Calculated properties

DFT (PBE) predicts that Zr2Ag (I4/mmm) has an average volume per atom of 21.5 Å³ per atom. Experiment gives it a volume of 21.08 Å³/atom (diffraction).
RPBE gives 1T-LiTiS2 (P-3m1) an average volume per atom of 16.5 Å³ per atom. Experimentally, LiTiS2 (P-3m1) has a volume of 16.03 Å³/atom (diffraction).
DFT (PBE) gives L12 ScGa3 (biaxial ε∥ = -1.5%, (111) plane) an average volume per atom of 17.2 Å³ per atom. As measured, unstrained ScGa3 (Pm-3m) has a volume of 17.17 Å³/atom (diffraction).
DFT (PBEsol) predicts that CaPd5 (P6/mmm) has an average volume per atom of 17.5 Å³ per atom. Measurements on CaPd5 (P6/mmm) find a volume of 16.15 Å³/atom (diffraction).
PET-OMAD-S (machine-learned potential) gives TaSiC2 (R3m) an average volume per atom of 12.2 Å³ per atom.
PET-OMAD-S (machine-learned potential) predicts that Ca4Te3S (Pm-3m) has an average volume per atom of 29.1 Å³ per atom.
DFT (PBE) predicts that ordered Ga0.5Al0.5N (R-3m) (uniaxially strained by +1.6% along [0001]) has an average volume per atom of 9.2 Å³ per atom.
DFT (PBE) predicts that hexagonal close-packed Ti (biaxial ε∥ = -2.4%, (0001) plane) has an average volume per atom of 16.9 Å³ per atom. Experiment gives unstrained Ti (P63/mmc) a volume of 17.66 Å³/atom (diffraction).
DFT (PBEsol) predicts that boron subarsenide (B6As) has an average volume per atom of 9.2 Å³ per atom.
DFT (PBEsol) predicts that SrMg2Sb2 (P-3m1) (biaxial ε∥ = +2%, (0001) plane) has an average volume per atom of 30.5 Å³ per atom. Experimentally, unstrained SrMg2Sb2 (P-3m1) has a volume of 29.96 Å³/atom (diffraction).
PET-OMat-S (machine-learned potential) gives NiCuAl (P3m1) an average volume per atom of 12.4 Å³ per atom.
DFT (PBEsol) gives NaZnAs (P4/nmm) (biaxial ε∥ = -0.75%, (001) plane) an average volume per atom of 19.7 Å³ per atom.
optB88-vdW gives CsCl-type YMg an average volume per atom of 26.8 Å³ per atom. In the lab, it shows a volume of 27.20 Å³/atom (diffraction).
DFT (PBEsol) predicts that antifluorite Rb2S has an average volume per atom of 37.5 Å³ per atom. As measured, it has a volume of 37.31 Å³/atom (diffraction).
rSCAN predicts that half-Heusler ScAuSn (F-43m) has an average volume per atom of 22.6 Å³ per atom. As measured, it has a volume of 22.04 Å³/atom (diffraction).
DFT (PBEsol) predicts that Hf2Ge (I4/mcm) (pressurized to 6 GPa) has an average volume per atom of 18.1 Å³ per atom.
DFT (PBEsol) gives InBN2 (P-4m2) an average volume per atom of 9.9 Å³ per atom.
EAM (force field) gives CoAuAl2 (Fm-3m) an average volume per atom of 15.5 Å³ per atom.
RPBE+D3 predicts that CaZn2P2 (P-3m1) (uniaxially strained by -2% along [0001]) has an average volume per atom of 19.0 Å³ per atom. In experiments on unstrained CaZn2P2 (P-3m1), the volume is 19.31 Å³/atom (diffraction).
DFT (PBEsol) predicts that NbRuSi (F-43m) has an average volume per atom of 16.7 Å³ per atom.
r2SCAN meta-GGA gives InB3N4 (P-43m) (biaxial ε∥ = +0.75%, (001) plane) an average volume per atom of 8.1 Å³ per atom.
MACE-MPA-0 (machine-learned potential) predicts that β-Sn (pressurized to 3 GPa) has an average volume per atom of 26.8 Å³ per atom. Experiment gives Sn (I41/amd) at ambient pressure a volume of 27.05 Å³/atom (diffraction).
DFT (PBE) predicts that Rb4ClF3 (Pm-3m) has an average volume per atom of 28.2 Å³ per atom.
DFT-LDA predicts that Al4PN3 (P-43m) has an average volume per atom of 12.3 Å³ per atom.
PET-OMAD-S (machine-learned potential) gives ordered GaAs0.75Sb0.25 (P3m1) an average volume per atom of 24.1 Å³ per atom.
DFT (PBEsol) predicts that CuAlTe2 (R-3m) has an average volume per atom of 28.0 Å³ per atom.
r2SCAN+rVV10 gives HAlO2 (Pmn21) (biaxial ε∥ = -1.5%, (001) plane) an average volume per atom of 6.8 Å³ per atom. Measurements on unstrained HAlO2 (Pmn21) find a volume of 7.05 Å³/atom (diffraction).
DFT (PBE) gives La2O2Se (P-3m1) an average volume per atom of 21.0 Å³ per atom. When it is measured, the volume is 20.44 Å³/atom (diffraction).
DFT (PBE) predicts that zinc-blende AlP has an average volume per atom of 20.9 Å³ per atom.
r2SCAN meta-GGA predicts that AlBAs2 (P-4m2) (at 2 GPa) has an average volume per atom of 17.8 Å³ per atom.
DFT (PBEsol) gives NiAs-type SnCu (P63/mmc) an average volume per atom of 18.3 Å³ per atom. Experiment gives SnCu (P63/mmc) a volume of 19.33 Å³/atom (diffraction).
DFT (PBEsol) gives half-Heusler MgAgSb an average volume per atom of 22.6 Å³ per atom. In the lab, MgAgSb (I-4c2) shows a volume of 22.27 Å³/atom (diffraction).